First-principles data

Task: estimate the r2SCAN result for TiAuGa (F-43m).
Answer: polycrystalline shear modulus in the Voigt-Reuss-Hill approximation 50.37 GPa, Hill-averaged Young's modulus 134.0 GPa, stiffness matrix element C11 172.3 GPa, stiffness matrix element C12 111.7 GPa and stiffness matrix element C44 70.78 GPa

Q: What does PET-MAD-S 1.6 (machine-learned potential) give for LaAlF6 (Fm-3m)?
A: The polycrystalline shear modulus in the Voigt-Reuss-Hill approximation is 28.17 GPa, the Hill-averaged Young's modulus is 75.85 GPa, the stiffness matrix element C11 is 199.1 GPa, the stiffness matrix element C12 is 23.84 GPa, the stiffness matrix element C44 is 9.90 GPa and the ν (Hill average) is 0.346.

Task: estimate the PET-OMat-S (machine-learned potential) result for Mg2CdZn2Te5 (R3m).
Answer: polycrystalline shear modulus in the Voigt-Reuss-Hill approximation 14.71 GPa, Hill-averaged Young's modulus 38.93 GPa, stiffness matrix element C11 56.73 GPa, stiffness matrix element C12 27.93 GPa, stiffness matrix element C13 23.01 GPa and stiffness matrix element C33 68.56 GPa

Q: What does PBEsol give for InAl3N2P2 (P3m1)?
A: The polycrystalline shear modulus in the Voigt-Reuss-Hill approximation is 47.93 GPa, the Hill-averaged Young's modulus is 125.7 GPa, the stiffness matrix element C11 is 170.7 GPa, the stiffness matrix element C12 is 77.77 GPa, the stiffness matrix element C13 is 69.74 GPa and the stiffness matrix element C33 is 225.0 GPa.

Q: What does PBEsol give for scandium oxide (R-3)?
A: The polycrystalline shear modulus in the Voigt-Reuss-Hill approximation is 83.39 GPa, the Hill-averaged Young's modulus is 211.1 GPa, the stiffness matrix element C11 is 323.6 GPa, the stiffness matrix element C12 is 125.1 GPa and the stiffness matrix element C13 is 75.17 GPa.
Experimentally, Sc2O3 (Ia-3) has a Young's modulus of 221 GPa. Experimentally, Sc2O3 (cubic, Ia-3) has a shear modulus of 90 GPa (293 K).

Task: estimate the PET-OMat-S (machine-learned potential) result for Al3PAsSb (P3m1).
Answer: polycrystalline shear modulus in the Voigt-Reuss-Hill approximation 34.45 GPa, Hill-averaged Young's modulus 87.21 GPa, stiffness matrix element C11 110.3 GPa, stiffness matrix element C12 36.64 GPa, stiffness matrix element C13 34.72 GPa and stiffness matrix element C33 126.0 GPa

Task: estimate the MACE-MPA-0 (machine-learned potential) result for K2HgTe2 (I4/mmm) (remark: doubtful: it relaxed to a cell whose proportions differ from the given one's by over 8%).
Answer: polycrystalline shear modulus in the Voigt-Reuss-Hill approximation 4.41 GPa, Hill-averaged Young's modulus 11.36 GPa, stiffness matrix element C11 23.85 GPa, stiffness matrix element C12 14.97 GPa, stiffness matrix element C13 2.12 GPa and stiffness matrix element C33 9.23 GPa

Task: estimate the PBEsol result for SrCaRuH6 (F-43m).
Answer: polycrystalline shear modulus in the Voigt-Reuss-Hill approximation 36.51 GPa, Hill-averaged Young's modulus 89.99 GPa, maximum phonon frequency at Γ (simulation cell) 1796 cm-1, alloy formation enthalpy from the Fm-3m parent compounds Sr2RuH6 and Ca2RuH6 10.94 meV/atom, ν (Hill average) 0.232 and longitudinal sound speed in the polycrystalline material 5.146 km/s

Q: What does PET-OMat-S (machine-learned potential) give for BeGePAs (I212121)?
A: The polycrystalline shear modulus in the Voigt-Reuss-Hill approximation is 54.09 GPa, the Hill-averaged Young's modulus is 130.7 GPa, the ν (Hill average) is 0.208, the longitudinal sound speed in the polycrystalline material is 5.981 km/s, the S-wave velocity of the polycrystalline material is 3.631 km/s and the elastic Debye temperature θD is 447.8 K.

Q: What does SevenNet-0+D3(BJ) (machine-learned potential) give for Na3InP2O8 (C2/m)?
A: The polycrystalline shear modulus in the Voigt-Reuss-Hill approximation is 40.28 GPa, the Hill-averaged Young's modulus is 102.9 GPa, the ν (Hill average) is 0.278, the longitudinal sound speed in the polycrystalline material is 5.936 km/s, the S-wave velocity of the polycrystalline material is 3.292 km/s and the elastic Debye temperature θD is 477.9 K.

Task: estimate the PBEsol result for Rb4OCl2 (I4/mmm).
Answer: polycrystalline shear modulus in the Voigt-Reuss-Hill approximation 7.77 GPa, Hill-averaged Young's modulus 20.08 GPa, stiffness matrix element C11 36.03 GPa, stiffness matrix element C12 3.26 GPa and stiffness matrix element C13 8.11 GPa

Q: What does PBEsol give for Li2HgGeS2Te2 (Fmm2)?
A: The polycrystalline shear modulus in the Voigt-Reuss-Hill approximation is 12.99 GPa, the Hill-averaged Young's modulus is 34.30 GPa, the ν (Hill average) is 0.320, the longitudinal sound speed in the polycrystalline material is 3.135 km/s, the S-wave velocity of the polycrystalline material is 1.612 km/s and the elastic Debye temperature θD is 183.4 K.

Task: estimate the SevenNet-0 (machine-learned potential) result for ZnAlBSe4 (I-4).
Answer: polycrystalline shear modulus in the Voigt-Reuss-Hill approximation 20.99 GPa, Hill-averaged Young's modulus 54.48 GPa, stiffness matrix element C11 60.27 GPa, stiffness matrix element C12 27.52 GPa, stiffness matrix element C13 40.65 GPa and stiffness matrix element C33 76.67 GPa

Task: estimate the PBEsol result for TiCo2Pt (P4/mmm).
Answer: polycrystalline shear modulus in the Voigt-Reuss-Hill approximation 129.4 GPa, Hill-averaged Young's modulus 306.3 GPa, stiffness matrix element C11 301.7 GPa, stiffness matrix element C12 124.3 GPa, stiffness matrix element C13 94.70 GPa and stiffness matrix element C33 236.3 GPa

Task: estimate the PBEsol result for ordered In0.8Al0.2N (I-4m2).
Answer: polycrystalline shear modulus in the Voigt-Reuss-Hill approximation 61.15 GPa, Hill-averaged Young's modulus 161.1 GPa, stiffness matrix element C11 249.7 GPa, stiffness matrix element C12 66.99 GPa, stiffness matrix element C13 124.8 GPa and stiffness matrix element C33 188.9 GPa

Task: estimate the MACE-MPA-0 (machine-learned potential) result for Cu4S3O (I-42m).
Answer: polycrystalline shear modulus in the Voigt-Reuss-Hill approximation 7.59 GPa, Hill-averaged Young's modulus 21.96 GPa, maximum phonon frequency at Γ (simulation cell) 344.9 cm-1, alloy formation enthalpy from the P42/mmc parent compounds CuO and CuS 44.10 meV/atom and ν (Hill average) 0.447

Task: estimate the PBEsol result for Sc3Pd2Ga3Si (P-62m).
Answer: polycrystalline shear modulus in the Voigt-Reuss-Hill approximation 56.03 GPa, Hill-averaged Young's modulus 144.1 GPa, stiffness matrix element C11 203.3 GPa, stiffness matrix element C12 74.52 GPa, stiffness matrix element C13 78.27 GPa and stiffness matrix element C33 149.4 GPa

Task: estimate the MACE-MPA-0 (machine-learned potential) result for MgSn2Sb2 (Cmc2_1).
Answer: polycrystalline shear modulus in the Voigt-Reuss-Hill approximation 8.95 GPa, Hill-averaged Young's modulus 23.93 GPa, ν (Hill average) 0.337, longitudinal sound speed in the polycrystalline material 2.503 km/s, S-wave velocity of the polycrystalline material 1.242 km/s and elastic Debye temperature θD 135.2 K

Q: What does MACE-MPA-0 (machine-learned potential) give for Y6AlSnC2 (Fm-3m)?
A: The polycrystalline shear modulus in the Voigt-Reuss-Hill approximation is 61.51 GPa, the Hill-averaged Young's modulus is 147.0 GPa, the stiffness matrix element C11 is 161.4 GPa, the stiffness matrix element C12 is 39.67 GPa, the stiffness matrix element C44 is 61.94 GPa and the ν (Hill average) is 0.195.

Task: estimate the PBEsol result for Cs2LiAlCl6 (Fm-3m).
Answer: polycrystalline shear modulus in the Voigt-Reuss-Hill approximation 12.82 GPa, Hill-averaged Young's modulus 32.85 GPa, stiffness matrix element C11 34.64 GPa, stiffness matrix element C12 20.23 GPa and stiffness matrix element C44 18.85 GPa

Task: estimate the SevenNet-0 (machine-learned potential) result for Ag4CuGaAs (P4/mmm) (remark: doubtful: it relaxed to a cell whose proportions differ from the given one's by over 8%).
Answer: polycrystalline shear modulus in the Voigt-Reuss-Hill approximation 15.24 GPa, Hill-averaged Young's modulus 42.94 GPa, stiffness matrix element C11 99.56 GPa, stiffness matrix element C12 63.01 GPa, stiffness matrix element C13 73.70 GPa and stiffness matrix element C33 88.54 GPa

Q: What does MACE-MPA-0 (machine-learned potential) give for Cd2HgZnSe4 (I-4)?
A: The polycrystalline shear modulus in the Voigt-Reuss-Hill approximation is 14.94 GPa, the Hill-averaged Young's modulus is 40.13 GPa, the maximum phonon frequency at Γ (simulation cell) is 183.6 cm-1, the alloy formation enthalpy from the I-42m parent compounds Hg3ZnSe4 and Cd3ZnSe4 is 0.933 meV/atom, the ν (Hill average) is 0.343 and the longitudinal sound speed in the polycrystalline material is 3.272 km/s.

Task: estimate the MACE-MPA-0 (machine-learned potential) result for Ca5Bi2O2 (P4/mmm).
Answer: polycrystalline shear modulus in the Voigt-Reuss-Hill approximation 28.65 GPa, Hill-averaged Young's modulus 70.76 GPa, stiffness matrix element C11 68.06 GPa, stiffness matrix element C12 44.22 GPa, stiffness matrix element C13 22.45 GPa and stiffness matrix element C33 85.74 GPa

Q: What does PBEsol give for Mg4SnGeO8 (P3m1)?
A: The polycrystalline shear modulus in the Voigt-Reuss-Hill approximation is 45.17 GPa, the Hill-averaged Young's modulus is 118.8 GPa, the stiffness matrix element C11 is 155.1 GPa, the stiffness matrix element C12 is 72.69 GPa and the stiffness matrix element C13 is 58.85 GPa.

Q: What does rVV10 give for ZrPt2S3Se3 (P3m1)?
A: The polycrystalline shear modulus in the Voigt-Reuss-Hill approximation is 27.92 GPa, the Hill-averaged Young's modulus is 69.48 GPa, the stiffness matrix element C11 is 144.6 GPa, the stiffness matrix element C12 is 40.71 GPa and the stiffness matrix element C13 is 23.44 GPa.

Task: estimate the GFN1-xTB (tight binding) result for Ga3AlSbP3 (Pm).
Answer: polycrystalline shear modulus in the Voigt-Reuss-Hill approximation 33.28 GPa, Hill-averaged Young's modulus 85.58 GPa, ν (Hill average) 0.286, calculated Vickers hardness (empirical relation) 5.025 GPa, longitudinal sound speed in the polycrystalline material 5.267 km/s and S-wave velocity of the polycrystalline material 2.884 km/s

Task: estimate the PET-OMAD-S (machine-learned potential) result for In3AlBi4 (R3m).
Answer: polycrystalline shear modulus in the Voigt-Reuss-Hill approximation 16.06 GPa, Hill-averaged Young's modulus 41.96 GPa, stiffness matrix element C11 60.07 GPa, stiffness matrix element C12 24.82 GPa, stiffness matrix element C13 22.42 GPa and stiffness matrix element C33 65.40 GPa

Task: estimate the MACE-MPA-0 (machine-learned potential) result for Nb10CoIr (C2/m).
Answer: polycrystalline shear modulus in the Voigt-Reuss-Hill approximation 55.98 GPa, Hill-averaged Young's modulus 154.3 GPa, maximum phonon frequency at Γ (simulation cell) 229.7 cm-1, ν (Hill average) 0.379, longitudinal sound speed in the polycrystalline material 5.489 km/s and S-wave velocity of the polycrystalline material 2.425 km/s

Task: estimate the PBEsol result for CdHgZn2Se4 (P3m1).
Answer: polycrystalline shear modulus in the Voigt-Reuss-Hill approximation 18.85 GPa, Hill-averaged Young's modulus 50.86 GPa, stiffness matrix element C11 79.02 GPa, stiffness matrix element C12 43.31 GPa, stiffness matrix element C13 39.17 GPa and stiffness matrix element C33 106.5 GPa

Q: What does MACE-MPA-0 (machine-learned potential) give for YSc2Cu3O6 (C2/m)?
A: The polycrystalline shear modulus in the Voigt-Reuss-Hill approximation is 38.70 GPa, the Hill-averaged Young's modulus is 105.2 GPa, the maximum phonon frequency at Γ (simulation cell) is 634.3 cm-1, the alloy formation enthalpy from the R-3m parent compounds ScCuO2 and YCuO2 is 16.84 meV/atom, the ν (Hill average) is 0.359 and the longitudinal sound speed in the polycrystalline material is 6.184 km/s.

Q: What does Stillinger-Weber (force field) give for Cd2Zn2Se3Te (Cm)?
A: The polycrystalline shear modulus in the Voigt-Reuss-Hill approximation is 30.17 GPa, the Hill-averaged Young's modulus is 77.53 GPa, the ν (Hill average) is 0.285, the longitudinal sound speed in the polycrystalline material is 4.224 km/s, the S-wave velocity of the polycrystalline material is 2.317 km/s and the elastic Debye temperature θD is 257.6 K.

Q: What does PBEsol give for zinc-blende SnC (F-43m)?
A: The polycrystalline shear modulus in the Voigt-Reuss-Hill approximation is 87.99 GPa, the Hill-averaged Young's modulus is 216.8 GPa, the maximum phonon frequency at Γ (simulation cell) is 629.9 cm-1, the alloy formation energy referenced to the Fd-3m phases of carbon and tin is 752.0 meV/atom, the ν (Hill average) is 0.232 and the longitudinal sound speed in the polycrystalline material is 6.085 km/s.